HSE06+BSE run on Si2CN4 (Aea2), +1% biaxial strain in the (001) plane, other dimensions held finished: binding energy of the lowest Q = 0 exciton = 1.449 eV, index of refraction n at a wavelength of 589 nm accounting for electron-hole attraction = 1.881
r²SCAN run on Pt4Al3GaGe4 (P-43m) finished: formation energy = -0.6 eV/atom
HSE06 run on Hf3MoC4 (Pm-3m) finished: density of states within about 0.2 eV of the Fermi energy = 0.238 states/eV per atom
HSE06 run on CdIn2SiN4 (I-42m) (remark: without LO-TO splitting) finished: highest-frequency Γ mode without LO–TO splitting = 801 1/cm
BEEF-vdW run on CaPdBi2O6 (R3) finished: formation energy = -1.4 eV/atom
MN15-L run on TaAl2 (Cmmm) finished: density of states within about 0.2 eV of the Fermi energy = 0.421 states/eV per atom
r²SCAN run on CsNaAsH (P3m1) finished: average volume per atom = 29 Å3/atom
MACE-MPA-0 (machine-learned potential) run on ZrAuIn2 (P4/mmm) finished: minimum optical phonon frequency ω_min at the Γ point (imaginary modes negative) = 48.13 1/cm
optB88-vdW run on CaIr2C2 (Fddd) finished: formation energy = 0.0 eV/atom
r²SCAN run on Ga4PAs2Sb (I-4), -3% uniaxial strain along [110], other dimensions held finished: energy difference ΔE with respect to the unstrained lattice = 9.649 meV atom⁻¹, uniaxial tensile stress (negative in compression) = -4.512 GPa
rVV10 run on HfZrTiS6 (P3m1), -1.5% uniaxial strain parallel to [11-20] finished: theoretical direct gap Eg,dir = 0.407 eV
vdW-DF-cx run on Hf2TiO6 (P-3m1) finished: average volume per atom = 13 Å3/atom
HSE06 run on Na6Al2AsP3 (Cm) finished: theoretical band gap = 2.1 eV
HSE03 run on Cd2BeSSe2 (P3m1) finished: average volume per atom = 24 Å3/atom
PBEsol run on MgZnO2 (P4/mmm), at 15 GPa finished: average volume per atom = 9 Å3/atom
PET-OMat-S (machine-learned potential) run on hexagonal ZnTe (P63mc) finished: directionally averaged lattice thermal conductivity κL at 300 K = 13.28 W/(m·K), basal-plane (⊥ c) lattice thermal conductivity at T = 300 K = 13.18 W/(m·K), c-axis κ_lat at 300 K = 13.48 W/(m·K), κl,avg (300 K, no isotope scattering) = 13.69 W/(m·K) [observed: ZnTe (cubic, F-43m): thermal conductivity = 0.18 W/(cm K) (300 K)]
PBEsol run on Mg2Zn3STe4 (R3m), +0.5% biaxial strain in the (11-20) plane finished: average volume per atom = 28 Å3/atom
HSE12s run on Hf3ZrC2N2 (P4mm), constrained to the Hf3TiC2N2 lattice finished: theoretical band gap = 0.0 eV
r²SCAN+rVV10 run on 1T-PdSe2 finished: minimum optical phonon frequency ω_min at the Γ point (imaginary modes negative) = 126.4 1/cm
HSE03 run on CdSn3Se4 (P4/mmm) finished: density of states within about 0.2 eV of the Fermi energy = 0.057 states/eV per atom, shear modulus (VRH average) = 28.38 GPa, E_VRH = 72.24 GPa, elastic stiffness coefficient c11 = 87.42 GPa, elastic stiffness coefficient c12 = 49.25 GPa, elastic stiffness coefficient c13 = 19.42 GPa
PBEsol+DMFT run on PtPd (I41/amd) finished: maximum long-time d-shell magnetic moment in the paramagnetic phase = 0.089 μ_B, highest instantaneous on-site magnetic moment of the d electrons = 0.779 μ_B, quasiparticle mass renormalisation = 1.063
PET-OMat-S (machine-learned potential) run on ZrTiZnIn (P4mm) finished: average volume per atom = 19 Å3/atom
SevenNet-0 (machine-learned potential) run on SrCo2In2 (I4/mmm) finished: formation energy = 0.1 eV/atom
HSE06 run on MgCd2Ge3As6 (C2) finished: density of states within about 0.4 eV of the Fermi energy = 0.089 states/eV per atom
HISS+SOC run on LaCuAs (P-6m2) finished: theoretical band gap = 0.0 eV
PBEsol run on Cu4Ni (C2/m) (remark: doubtful: it relaxed to a cell whose proportions differ from the given one's by over 8%) finished: out-of-plane (c-axis) ρλ product = 7.884 10⁻¹⁶ Ω m²
PBEsol run on LaCuO3 (R-3c), -1.5% (10-10) biaxial strain finished: average volume per atom = 11 Å3/atom [observed: unstrained LaCuO3 (R-3c): volume = 11.54 Å³/atom (diffraction)]
rVV10 run on HfZrS3Te (Cm), +1.5% (100) biaxial strain finished: average volume per atom = 26 Å3/atom
r²SCAN run on TiGaTa2C4 (P2/m) finished: average volume per atom = 11 Å3/atom
r²SCAN-L run on Heusler NbRu2Ga (Fm-3m), constrained to the NbRu2Al lattice finished: density of states within about 0.2 eV of the Fermi energy = 0.058 states/eV per atom
r²SCAN run on LaHfNbO6 (P-31c), -0.5% (0001) biaxial strain (remark: without LO-TO splitting) finished: highest-frequency Γ mode without LO–TO splitting = 723 1/cm
Stillinger-Weber (force field) run on Cd3HgSTe3 (P3m1), -1% uniaxial strain along [11-20] (remark: without LO-TO splitting) finished: highest-frequency Γ mode without LO–TO splitting = 337 1/cm